Simulation summary

Ta₂Sb in P4/nmm, No. 129 by r²SCAN+D4 -> theoretical VBM–CBM gap 0.00 eV
Ca₂Sr₂BaSi₂N₆ in C2/c, No. 15 by r2SCAN -> magnetization M 0.00 μB/atom
Ba4Cu2OSe2F4 in P-4m2 by r2SCAN -> volume per atom 21.3 Å³ per atom
BiMg₂CsTe in Pnma, No. 62, Hᵢ by r²SCAN, against HSE06's band edges (remark: relaxed again to a volume 10% larger than its try's) -> donor ionization energy 1.20 eV, acceptor ionisation energy (EA − EV) 0.39 eV, trap depth of the deepest defect level, relative to the nearest band edge 0.39 eV, defect formation energy of interstitial hydrogen in the +1 charge state for EF at the top of the valence band 1.26 eV
Mo₂K₃O₈ in C2/m, No. 12 by r²SCAN+U -> ΔEf -2.00 eV atom⁻¹
PtNiTe₄ in P2/m, No. 10 by r²SCAN+rVV10 -> E_exfol 32.4 meV/Å², non-dispersion part of the exfoliation energy 11.8 meV/Å²
VTiC in R3̄m, No. 166, (0001) face by r2SCAN -> WF 4.68 eV
Ca₂PN₃ in Cmce, No. 64 by an estimate of Ce³⁺'s light (r²SCAN+U ΔSCF and a learned potential's force constants) -> estimated ΔE_Stokes(Ce³⁺) 0.31 eV, estimated FWHM of each of the two Ce³⁺ emission bands at 300 K 232 meV
CrMg₃N₄ in P4̄3m, No. 215 by r²SCAN+rVV10 -> density 3.16 g cm⁻³, cohesive energy of the solid 4.39 eV atom⁻¹
Cu₁₁NiGe₃Sb in P2₁/m, No. 11, (010) face, no spin by r2SCAN -> WF 4.75 eV
GeO₂ in I4₁/amd, No. 141 by r2SCAN -> shear modulus 100 GPa, modulus of elasticity 257 GPa; vs expt.: GeO2 (amorphous): Young's modulus = 43 GPa; GeO2 (amorphous, vitreous): shear modulus = 18.1 GPa (298 K)
Hf7RuO16 in P1 by r2SCAN -> ΔEf -3.40 eV atom⁻¹
kagome-staircase V₂Ni₃O₈, (131) face by r2SCAN -> E_surf 1.11 J/m^2
MnSn5O12 in Pmmm by r²SCAN+rVV10 -> density 6.70 g cm⁻³, energy above the convex hull of competing phases 48 meV per atom, cohesive energy of the solid 4.98 eV atom⁻¹
Zr₂ScN₃ in P3̄m1, No. 164, (101̄3) face by r2SCAN -> E_surf 1.97 J/m^2
Lu₂GdH₃O₃ in Pnma, No. 62 by r2SCAN -> magnetization M 0.00 μB/atom
LaMgNi4 in F-43m by r2SCAN (remark: the magnetic order is undecided) -> largest local moment 0.24 Bohr magnetons, Js 0.09 T, abs(P(EF)) 59 %, E(lowest non-FM order) − E(FM) 4 meV per magnetic atom
VFe₂Si in Fm3̄m, No. 225 by r2SCAN -> ΔEf -0.36 eV atom⁻¹
Ga₇InO₁₁F₂ in C2/m, No. 12 by r²SCAN+rVV10 -> density 5.92 g cm⁻³, cohesive energy of the solid 4.86 eV atom⁻¹
V₂MnMgO₈ in C2/m, No. 12, element: O by r²SCAN+U -> E_f(V_O) at the surface 0.12 eV
MnMoNbZr₃Ge₃ in P2₁2₁2₁, No. 19 by r2SCAN -> volume per atom 17.8 Å³ per atom
Ba2AgO3 in Immm by r²SCAN+rVV10 -> density 6.66 g cm⁻³, energy above the convex hull of competing phases -45 meV per atom, cohesive energy of the solid 4.80 eV atom⁻¹
CaScHf2N4 in Imma by r2SCAN -> volume per atom 12.2 Å³ per atom
Hf11Nb5N16 in Cm by r2SCAN -> theoretical VBM–CBM gap 0.00 eV
GeTa₄S₈ in P6₃/mmc, No. 194 by r²SCAN+rVV10 -> shear modulus 47 GPa, modulus of elasticity 115 GPa
MoFe₇P₈Se₈ in P1, No. 1 by r2SCAN (remark: the magnetic order is undecided) -> magnetization M 0.08 μB/atom
Tl₃CsF₄ in P4/nmm, No. 129 by r2SCAN -> clamped-ion permittivity ε∞ computed with the r2SCAN functional 3.59
InHg₂AgS₄ in Cm, No. 8 by r²SCAN+rVV10 -> density 6.27 g cm⁻³, energy above the convex hull of competing phases 42 meV per atom, cohesive energy of the solid 2.81 eV atom⁻¹
Ca6Y2O9 in P-3m1 by HSE06 -> theoretical smallest direct gap 5.63 eV
Hf3Ge2As4 in Pnma by r²SCAN+rVV10 -> volume per atom 18.4 Å³ per atom
Ni7PdAl2 in P4/m by r2SCAN -> shear modulus 90 GPa, modulus of elasticity 234 GPa
Zr4Mn3Fe3Ni2 in R-3m by r2SCAN (remark: the magnetic order is undecided) -> largest local moment 3.14 Bohr magnetons, Js 0.86 T, abs(P(EF)) 20 %, E(lowest non-FM order) − E(FM) 0.0 meV per magnetic atom